compound, symmetry, method, result, lab value
monoclinic FeCrTe4, P2/m, r2SCAN+rVV10, ⟨q_Bader⟩(Fe) 0.53 e; ⟨q_Bader⟩(Cr) 0.94 e; ⟨q_Bader⟩(Te) -0.37 e, -
tetragonal ZnInGa5, P4/mmm, r²SCAN, free-carrier plasma frequency 8.87 eV; root mean square (RMS) electron velocity on the Fermi surface 13.0 ×10⁵ m/s; product of resistivity and mean free path 8.47 ×10⁻¹⁶ Ω m²; minimum plasma frequency 8.17 eV; Drude plasma energy (maximum over directions) 9.21 eV; ρλ product along the best axis 8.00 ×10⁻¹⁶ Ω m², -
gamma-gallium monoselenide, -, r2SCAN+rVV10, 4s-projected electron count per Ga site in the occupied bands 1.1; band center ε_4s − E_VBM of occupied Ga states -6.90 eV; 4p-projected electron count per Ga site in the occupied bands 1.8; 4p-projected electron count per Se site in the occupied bands 4.4; band center ε_4p − E_VBM of occupied Se states -3.31 eV, -
monoclinic K2TlInI4, P2/m, r2SCAN+rVV10 shifted to the HSE06 gap, refractive index extrapolated to infinite wavelength 2.05; high-frequency dielectric constant ε∞ 4.20; index of refraction at 589 nm 2.15; long-wavelength refractive-index anisotropy 0.001; birefringence at 589 nm 0.002; Abbe value 14, -
cubic Co4InS8, F-43m, r²SCAN, magnetic moment per atom 0.07 Bohr magnetons per atom, -
cubic Fe2NbSn, Fm-3m, r²SCAN, compression modulus 152 GPa, -
cubic MgIn2VF6, Fm-3m, r2SCAN+U, elastic constant C11 138 GPa; elastic constant C12 49.7 GPa; elastic constant C44 23.6 GPa, -
monoclinic FrLiPbO3, P21/m, r²SCAN, electron band mass 0.40 mₑ, -
tetragonal FrDyTe4, P4/nbm, r2SCAN+rVV10 shifted to the HSE06 gap, n(E ⊥ c) at 589 nm 4.44; real part of the refractive index for E ∥ c at 589 nm 2.63, -
monoclinic Rb2Na2ThS4, C2/m, HSE, calculated minimum direct band gap 3.58 eV; calculated band gap in the presence of spin-orbit coupling 3.57 eV; calculated smallest same-k valence-to-conduction gap with SOC 3.57 eV, -
monoclinic Ag2CoV2S6, C2/m, r²SCAN, "m* of holes at 23° from the c-axis 3.3 mₑ; hole effective mass mh* at 13° to the [101] axis 7.3 mₑ; b-axis hole mass mh,b 10 mₑ", -
monoclinic Mg4Ag3Ga2, C2/m, r²SCAN, main component Vzz of the EFG tensor at Ga 0.74 ×10²¹ V/m²; electric field gradient asymmetry η at the gallium nucleus 0.44; size of the Ga NMR quadrupolar coupling CQ 3.04 MHz; Ga NQR frequency ν_NQR (highest line) 1.57 MHz, -
tetragonal CaRuGa5, P4/mmm, r²SCAN, PDOS(EF) of calcium 3d orbitals per eV per atom of Ca 0.36; PDOS(EF) of ruthenium 4d orbitals per eV per atom of Ru 0.83; PDOS(EF) of gallium 4s orbitals per eV per atom of Ga 0.057; PDOS(EF) of gallium 4p orbitals per eV per atom of Ga 0.28, -
Fe2P, P-62m, r²SCAN, mean Bader atomic volume of iron 9.7 Å^3; mean Bader atomic volume of phosphorus 13.5 Å^3, -
hexagonal La5Ru19P12, P-62m, r²SCAN, elastic constant C11 316 GPa; elastic constant C12 172 GPa; elastic constant C13 147 GPa; elastic constant C33 300 GPa; elastic constant C44 120 GPa, -
KIrTeO6, Imma, r²SCAN, V/N 14.2 Å³/atom, -
monoclinic CsTlSiTe2S, C2/m, r2SCAN+SOC, SOC-corrected r2SCAN band gap 1.87 eV, -
orthorhombic V4O9, Cmmm, r2SCAN+U shifted to the HSE06 gap, "refractive index extrapolated to infinite wavelength 2.42; high-frequency dielectric constant ε∞ 5.86; index of refraction at 589 nm 2.75; long-wavelength refractive-index anisotropy 0.445; birefringence at 589 nm 0.734; E_onset (direct absorption, α = 1/μm) 2.08 eV", -
trigonal La2SbS, P-3m1, r2SCAN+rVV10, 5p-projected electron count per Sb site in the occupied bands 3.7; occupied Sb 5p band center relative to the Fermi level -2.04 eV; 3p-projected electron count per S site in the occupied bands 4.5; occupied S 3p band center relative to the Fermi level -4.49 eV, -
monoclinic Ba2In3Ge, Cm, r²SCAN, real dielectric function ε1(633 nm) 6.4; imaginary part of the dielectric constant at a wavelength of 633 nm 20, -
rhombohedral TlTcF6, R-3m, r²SCAN, V/N 16.0 Å³/atom, -
rhombohedral K2NiPt3O6, R-3m, HSE, calculated bandgap Eg for a single spin orientation 3.74 eV, -
tetragonal CoNb2O6 (cobalt(II) niobate), P42/mnm, r2SCAN+U, Néel temperature 0.89 K; magnetic transition temperature from mean-field theory (MFT) 13 K; Curie-Weiss temperature θCW -9.3 K, CoNb2O6 (Pbcn): Néel temperature 2.95 K (into an incommensurate spin-density wave)
monoclinic PtSnO4, P2/m, r²SCAN, "b-axis hole mass mh,b 1.5 mₑ; hole effective mass mh* at 6° to the [101] axis 1.8 mₑ; hole effective mass mh* at 7° to the [10−1] axis 2.5 mₑ", -